First-principles data

Crystal  Symmetry  System  Functional  Remark  Result  lab value
Ni3Si  Pm-3m  on the lattice of Ni3Ge  DFT-PBEsol  -  wavenumber of the lowest-lying optical phonon at the Brillouin zone centre (negative if imaginary) 182.7 cm-1  -
SiSn  P63mc  -  revTPSS  doubtful: it includes the strain energy of another functional's geometry  formation energy per atom 0.17 eV per atom  -
SrCaSn2O6  P4/mmm  -  DFT-PBE  -  formation energy per atom -2.10 eV per atom  -
ThCr2Si2-type BaRu2As2  -  -  DFT-PBE  -  N(E) within ~0.2 eV of EF 0.372 states/eV per atom  -
Mg2Zn3S5  R3m  -  DFT-HSE06  -  calculated bandgap energy 3.48 eV  -
Cd4MgTe5  R3m  -  AM05  doubtful: it includes the strain energy of another functional's geometry  formation energy per atom -0.48 eV per atom  -
Ga3AlSbPAs2  Pm  +0.75% biaxial strain in the (001) plane  PET-MAD-S 1.6+D3(BJ) (machine-learned potential)  -  strain energy 1.136 meV atom⁻¹; average in-plane normal stress (+ tensile, − compressive) 1.045 GPa  -
Fe2SnSi  P-6m2  -  DFT-PBE  -  net spin moment 0.71 Bohr magnetons per atom  -
KO4Cl  F-43m  -  PET-OMat-S (machine-learned potential)  -  wavenumber of the lowest-lying optical phonon at the Brillouin zone centre (negative if imaginary) -75.92 cm-1  -
CuMnSb  I-4m2  biaxial ε∥ = +1.5%, (110) plane  MACE-MPA-0 (machine-learned potential)  -  average volume per atom 19.3 Å3/atom  -
TaSbO5  Pm  -  PET-OMAD-S (machine-learned potential)  -  compression modulus 182 GPa  -
AgIn2  R3m  -1.5% [11-20] uniaxial strain  DFT-PBE  -  strain averaged over the two transverse directions 0.711 %  -
In2GaAl3P6  Cm  -  DFT-PBE  -  formation energy per atom -0.44 eV per atom  -
CdSe  P63/mmc  -  SCAN  -  average volume per atom 23.2 Å3/atom  CdSe (P63mc): volume = 28.05 Å³/atom (diffraction)
Sn7Ge3Pb2  P3m1  -  DFT-PBEsol  -  calculated bandgap energy 0.00 eV  -
HfNiSi4  R-3m  -  MACE-MPA-0 (machine-learned potential)  -  second-order elastic constant C44 77.27 GPa  -
Mn6O  P-31m  -  DFT-PBEsol  -  average volume per atom 9.8 Å3/atom  -
W3MoS4Se4  Pmm2  at 1 GPa  HSE06@PBE  -  calculated bandgap energy 1.21 eV  -
scandium sesquioxide  C2/m  -  DFT-PBE  -  formation energy per atom -3.44 eV per atom  Sc2O3 (Ia-3): formation enthalpy = -1910.6 kJ/mol
Zr3N2O3  Cmcm  +1.2% biaxial strain in the (001) plane  SevenNet-0 (machine-learned potential)  -  average volume per atom 15.0 Å3/atom  -
B5AlN6  R3  +2% [0001] uniaxial strain  GW (G0W0 from PBEsol)  -  calculated bandgap energy 6.72 eV  -
In2Al2S5O  C2  -  DFT-r2SCAN  -  average volume per atom 17.9 Å3/atom  -
cubic CsPbBr3  Pm-3m  -3% uniaxial strain along [110]  DFT-PBEsol  -  calculated bandgap energy 1.32 eV  -
chromium monosilicide  Pm-3m  -  AM05  -  N(E) within ~0.2 eV of EF 1.188 states/eV per atom; mean Fermi velocity ⟨vF⟩ 3.386 10⁵ m/s; spin polarization near the Fermi level -9.36 %; largest atomic spin magnetic moment 0.691 Bohr magnetons; energy relative to the P213 phase 234.2 meV atom⁻¹  -
InGa3O6  R3  +2% biaxial strain in the (0001) plane, other dimensions held  DFT-PBEsol  -  nearest-neighbor distance averaged over all atoms 1.982 Å; shortest Ga–X distance (X in the first shell) 1.954 Å; largest Ga–ligand distance in the first coordination shell 2.138 Å  -
Ge2SeS  -  sheet  DFT-r2SCAN  -  ionization potential (IP) 4.31 eV  -
ZrMoN2  P3m1  -  PET-OMat-S (machine-learned potential)  -  average volume per atom 11.3 Å3/atom  -
Si4CGe3  Amm2  -0.5% [010] uniaxial strain  DFT-PBEsol  -  average volume per atom 18.2 Å3/atom  -
Pt2SSe3  P3m1  -  DFT (LDA)  -  N(E) within ~0.4 eV of EF 0.236 states/eV per atom  -
InVSe4  P2/m  +4.5% shear deformation between [001] and [010]  PBE+D3(BJ)  -  nearest-neighbor distance averaged over all atoms 2.520 Å; shortest V–X distance (X in the first shell) 2.482 Å; largest V–ligand distance in the first coordination shell 2.501 Å  -
WSSe  P-6m2  -  PBE+D3(BJ)  -  average volume per atom 18.6 Å3/atom  -
CoPdSi2  P21  +1.5% uniaxial strain along [010]  DFT-PBEsol  -  largest Si–ligand distance in the first coordination shell 2.971 Å; strain averaged over the two transverse directions -0.555 %  -